VGe₂ [Pnma] | HSE12 | calculated VBM–CBM gap: 0.00 eV
hcp Ti | GFN1-xTB (tight binding) | volume per atom: 18.3 Å3/atom; vs experimental value: volume = 17.64 Å³/atom (diffraction)
MgY [Pm-3m], lattice parameters set to MgLa values | MACE-MPA-0 (machine-learned potential) | Voigt–Reuss–Hill shear modulus: 22.06 GPa | Hill-averaged Young's modulus: 52.47 GPa | single-crystal elastic constant C11: 45.13 GPa | single-crystal elastic constant C12: 19.62 GPa | single-crystal elastic constant C44: 31.84 GPa | Poisson's ratio from the Hill-averaged bulk and shear moduli: 0.189; vs experimental value: unstrained MgY (Pm-3m): shear modulus = 26.8 GPa (Voigt average from measured stiffnesses), C11 = 53.3 GPa, C12 = 36.4 GPa, C44 = 39 GPa
Hf4MnCu [P4/mmm], +0.5% uniaxial strain along [100] | PET-OMat-S (machine-learned potential) | elastic strain energy: 0.200 meV per atom | uniaxial stress σ (positive in tension): 0.726 GPa